Compound & Symmetry & System & Theory & Result & experiment \\
\hline
CdHgS$_2$ & Cm & - & r2SCAN & directional harmonic mean hole mass ⟨1/m$_h$*⟩⁻¹ 0.226 m0 & - \\
MoNbS$_4$ & Cmmm & - & r2SCAN & volume per atom 19.4 Å³ per atom & - \\
MoVC$_2$ & P$\bar{3}$m1 & - & LAK & density of electronic states g(E) within roughly 0.2 eV on either side of the Fermi level 0.773 states/eV per atom; mean Fermi velocity ⟨v$_F$⟩ 2.935 10⁵ m/s & - \\
BaMnSb$_2$ & I4/mmm & under 4 GPa pressure & WC & volume per atom 26.9 Å³ per atom & BaMnSb2 (I4/mmm) at ambient pressure: volume 31.22 Å³/atom (diffraction) \\